{"formula": "Hf5RuZn4", "sg": "P4/mmm", "case": "Nb substituting for Hf (site 1 of 3), 1 in 20", "xc": "r2SCAN meta-GGA", "unit-cell edge length a [angstrom]": 3.255, "unit cell dimension c [angstrom]": 16.43, "average nearest-neighbor distance at the 8-coordinate dopant site [angstrom]": 2.816, "relative variation of the volume per atom [%]": -0.467}
{"formula": "orthorhombic As1 Ba2 Cu4 Sb3", "sg": "C222", "case": "Pb substituting for Sb (Pb_Sb) (4-fold site), 1 in 9", "xc": "r2SCAN meta-GGA", "unit-cell edge length a [angstrom]": 6.563, "lattice parameter b [angstrom]": 6.553, "unit cell dimension c [angstrom]": 10.64, "average nearest-neighbor distance at the 4-coordinate dopant site [angstrom]": 2.720, "relative variation of the volume per atom [%]": 0.568}
{"formula": "tetragonal indium gallium aluminum arsenide InGa₂AlAs₄", "sg": "I4̄", "xc": "r2SCAN meta-GGA", "unit-cell edge length a [angstrom]": 5.780, "unit cell dimension c [angstrom]": 11.54}
{"formula": "tetragonal Ag-Cu-Zn compound AgCu₂Zn₃", "sg": "P4/mmm", "xc": "r2SCAN meta-GGA", "unit-cell edge length a [angstrom]": 2.836, "unit cell dimension c [angstrom]": 10.06, "theoretical density [g/cc]": 8.852, "avg. NN distance r_NN [angstrom]": 2.575, "minimum interatomic distance [angstrom]": 2.530}
{"formula": "monoclinic hafnium tungsten titanium oxide Hf₂WTiO₈", "sg": "C2", "case": "S substituting for O (S_O) (next to 2 Hf and 1 W), 1 in 24", "xc": "r2SCAN meta-GGA", "unit-cell edge length a [angstrom]": 5.602, "lattice parameter b [angstrom]": 10.21, "unit cell dimension c [angstrom]": 5.594, "average nearest-neighbor distance at the 3-coordinate dopant site [angstrom]": 2.411, "relative variation of the volume per atom [%]": 1.935}
{"formula": "orthorhombic yttrium nickel germanide Y₂NiGe₆", "sg": "Amm2", "xc": "r2SCAN meta-GGA", "unit-cell edge length a [angstrom]": 4.043, "lattice parameter b [angstrom]": 3.982, "unit cell dimension c [angstrom]": 21.38, "theoretical density [g/cc]": 6.484, "avg. NN distance r_NN [angstrom]": 2.527, "minimum interatomic distance [angstrom]": 2.289}
{"formula": "orthorhombic Sr-Pt-Zn-In compound Sr₂Pt₃Zn₄In", "sg": "C222", "xc": "r2SCAN meta-GGA", "unit-cell edge length a [angstrom]": 5.945, "lattice parameter b [angstrom]": 5.978, "unit cell dimension c [angstrom]": 11.40}
{"formula": "orthorhombic C2 Cu1 N3", "sg": "Cmcm", "case": "Ir substituting for Cu (Ir_Cu), 25% Ir", "xc": "r2SCAN+D3(BJ)", "unit-cell edge length a [angstrom]": 3.109, "lattice parameter b [angstrom]": 5.769, "unit cell dimension c [angstrom]": 16.18, "average nearest-neighbor distance at the 2-coordinate dopant site [angstrom]": 1.912, "relative variation of the volume per atom [%]": -6.073}
{"formula": "Ta2W2Mo", "sg": "R-3m", "case": "Hf substituting for W, 1 in 14", "xc": "r2SCAN meta-GGA", "unit-cell edge length a [angstrom]": 4.565, "unit cell dimension c [angstrom]": 13.84, "average nearest-neighbor distance at the 8-coordinate dopant site [angstrom]": 2.835, "relative variation of the volume per atom [%]": 0.795}
{"formula": "trigonal C1 N5 Nb1 Ti5", "sg": "P3m1", "xc": "r2SCAN meta-GGA", "unit-cell edge length a [angstrom]": 3.017, "unit cell dimension c [angstrom]": 14.91}
{"formula": "trigonal Co-Ag-Cu compound CoAg₄Cu₃", "sg": "P3m1", "case": "Pd substituting for Ag (Pd_Ag) (next to 9 Ag and 3 Cu), 25% Pd", "xc": "DFT (PBEsol)", "unit-cell edge length a [angstrom]": 2.704, "unit cell dimension c [angstrom]": 17.43, "average nearest-neighbor distance at the 12-coordinate dopant site [angstrom]": 2.713, "relative variation of the volume per atom [%]": -1.992}
{"formula": "monoclinic Fe-Pd-Zn compound FePd₆Zn₅", "sg": "C2/m", "xc": "r2SCAN meta-GGA", "unit-cell edge length a [angstrom]": 13.33, "lattice parameter b [angstrom]": 5.768, "unit cell dimension c [angstrom]": 4.422, "theoretical density [g/cc]": 10.15, "avg. NN distance r_NN [angstrom]": 2.630, "interaxial angle β in the conventional cell [°]": 100.6}
{"formula": "gallium antimonide GaSb", "case": "Cl substituting for Sb (Cl_Sb), 1 in 16", "xc": "r2SCAN meta-GGA", "unit-cell edge length a [angstrom]": 6.155, "average nearest-neighbor distance at the 4-coordinate dopant site [angstrom]": 2.733, "relative variation of the volume per atom [%]": 1.118}
{"formula": "monoclinic ordered In₀.₈₇₅Ga₀.₁₂₅Te", "sg": "C2", "case": "Sn substituting for In (Sn_In) (site 5 of 5), 1 in 14", "xc": "r2SCAN meta-GGA", "unit-cell edge length a [angstrom]": 11.14, "lattice parameter b [angstrom]": 8.587, "unit cell dimension c [angstrom]": 11.22, "average nearest-neighbor distance at the 4-coordinate dopant site [angstrom]": 2.916, "relative variation of the volume per atom [%]": 0.497}
{"formula": "wolframite InNbO₄", "case": "Lu substituting for Nb (Lu_Nb), 12.5% Lu", "xc": "HSE06 hybrid DFT", "unit-cell edge length a [angstrom]": 4.852, "lattice parameter b [angstrom]": 5.835, "unit cell dimension c [angstrom]": 5.201, "average nearest-neighbor distance at the 6-coordinate dopant site [angstrom]": 2.177, "relative variation of the volume per atom [%]": 2.171}
{"formula": "M-type GdTaO₄", "case": "Ti substituting for Ta (Ti_Ta), 1 in 4", "xc": "DFT (PBEsol)", "unit-cell edge length a [angstrom]": 6.961, "lattice parameter b [angstrom]": 10.97, "unit cell dimension c [angstrom]": 5.037, "average nearest-neighbor distance at the 4-coordinate dopant site [angstrom]": 1.874, "relative variation of the volume per atom [%]": -1.007}
{"formula": "Ti5In2Sn", "sg": "I4/mmm", "xc": "r2SCAN meta-GGA", "unit-cell edge length a [angstrom]": 4.161, "unit cell dimension c [angstrom]": 17.05}
{"formula": "γ-MoC", "sg": "P-6m2", "case": "Ta substituting for Mo, 1 in 18", "xc": "r2SCAN meta-GGA", "unit-cell edge length a [angstrom]": 2.916, "unit cell dimension c [angstrom]": 2.823, "average nearest-neighbor distance at the 6-coordinate dopant site [angstrom]": 2.226, "relative variation of the volume per atom [%]": 0.605}
{"formula": "ScNiZn4", "sg": "Pmma", "case": "W substituting for Sc, 1 in 4", "xc": "r2SCAN meta-GGA", "unit-cell edge length a [angstrom]": 6.566, "lattice parameter b [angstrom]": 4.039, "unit cell dimension c [angstrom]": 6.574, "average distance from the dopant atom to the nearest neighboring atom [angstrom]": 2.337, "relative variation of the volume per atom [%]": -3.138}
{"formula": "tetragonal copper zinc chloride Cu₂ZnCl₄", "sg": "I4̄2m", "xc": "HSE06 hybrid DFT", "unit-cell edge length a [angstrom]": 5.513, "unit cell dimension c [angstrom]": 10.59, "theoretical density [g/cc]": 3.448, "avg. NN distance r_NN [angstrom]": 2.309, "minimum interatomic distance [angstrom]": 2.290}
{"formula": "orthorhombic Ru-Co-Cu compound RuCo₄Cu₃", "sg": "Pmmm", "xc": "DFT (PBEsol)", "unit-cell edge length a [angstrom]": 3.524, "lattice parameter b [angstrom]": 3.631, "unit cell dimension c [angstrom]": 7.013, "theoretical density [g/cc]": 9.760, "avg. NN distance r_NN [angstrom]": 2.471, "average distance from Ru to its 12 nearest neighbors [angstrom]": 2.533}
{"formula": "2H-ScCuO₂", "case": "Ga substituting for Cu (Ga_Cu), 1 in 8", "xc": "HSE06 hybrid DFT", "unit-cell edge length a [angstrom]": 3.231, "unit cell dimension c [angstrom]": 11.49, "average nearest-neighbor distance at the 2-coordinate dopant site [angstrom]": 2.030, "relative variation of the volume per atom [%]": 0.875}
{"formula": "ZnAs2F12", "sg": "P-1", "case": "Cl substituting for F (site 6 of 6), 1 in 36", "xc": "rVV10", "unit-cell edge length a [angstrom]": 4.935, "lattice parameter b [angstrom]": 5.293, "unit cell dimension c [angstrom]": 8.758, "average distance from the dopant atom to the nearest neighboring atom [angstrom]": 2.136, "relative variation of the volume per atom [%]": 4.399}
{"formula": "cubic Co-Ga compound Co₃Ga", "sg": "Fm3̄m", "xc": "r2SCAN meta-GGA", "unit-cell edge length a [angstrom]": 5.670}
{"formula": "cubic lithium oxide Li₂O", "sg": "Fm3̄m", "case": "Ge substituting for O (Ge_O), 1 in 16", "xc": "r2SCAN meta-GGA", "unit-cell edge length a [angstrom]": 4.681, "average nearest-neighbor distance at the 8-coordinate dopant site [angstrom]": 2.342, "relative variation of the volume per atom [%]": 7.305}
{"formula": "InAl9Sb10", "sg": "P1", "case": "Ti substituting for Al (site 9 of 9), 1 in 18", "xc": "r2SCAN meta-GGA", "unit-cell edge length a [angstrom]": 4.404, "lattice parameter b [angstrom]": 7.625, "unit cell dimension c [angstrom]": 18.12, "average nearest-neighbor distance at the 4-coordinate dopant site [angstrom]": 2.724, "relative variation of the volume per atom [%]": 0.481}
{"formula": "orthorhombic Cu2 La1 O4 S2 Sb2", "sg": "Fmmm", "xc": "r2SCAN+rVV10", "unit-cell edge length a [angstrom]": 5.391, "lattice parameter b [angstrom]": 5.400, "unit cell dimension c [angstrom]": 23.81}
{"formula": "B2 CoGa", "sg": "Pm3̄m", "case": "Re substituting for Co (Re_Co), 1 in 16", "xc": "r2SCAN meta-GGA", "unit-cell edge length a [angstrom]": 2.861, "average nearest-neighbor distance at the 8-coordinate dopant site [angstrom]": 2.526, "relative variation of the volume per atom [%]": 1.891}
{"formula": "hexagonal ordered Ba₀.₇₅Sr₀.₂₅", "sg": "P6̄m2", "xc": "r2SCAN meta-GGA", "unit-cell edge length a [angstrom]": 4.450, "unit cell dimension c [angstrom]": 14.76}
{"formula": "monoclinic magnesium nickel oxide Mg₅NiO₆", "sg": "C2/m", "xc": "r2SCAN meta-GGA", "unit-cell edge length a [angstrom]": 5.129, "lattice parameter b [angstrom]": 8.882, "unit cell dimension c [angstrom]": 5.127}
{"formula": "triclinic H2 In1 O5 P1", "sg": "P1̄", "xc": "HSE06 hybrid DFT", "unit-cell edge length a [angstrom]": 5.505, "lattice parameter b [angstrom]": 5.522, "unit cell dimension c [angstrom]": 6.606, "theoretical density [g/cc]": 4.003, "avg. NN distance r_NN [angstrom]": 1.408, "minimum interatomic distance [angstrom]": 0.980, "expt.": "a = 5.434, c = 6.545 Å (single crystal, single-crystal X-ray diffraction, on the paper's own axes), density 4.088 g/cm³ (triclinic, calculated from X-ray cell)"}
{"formula": "rock-salt InAs", "sg": "Fm-3m", "case": "Pt substituting for In, 1 in 16", "xc": "r2SCAN meta-GGA", "unit-cell edge length a [angstrom]": 5.665, "average nearest-neighbor distance at the 6-coordinate dopant site [angstrom]": 2.548, "relative variation of the volume per atom [%]": -1.002}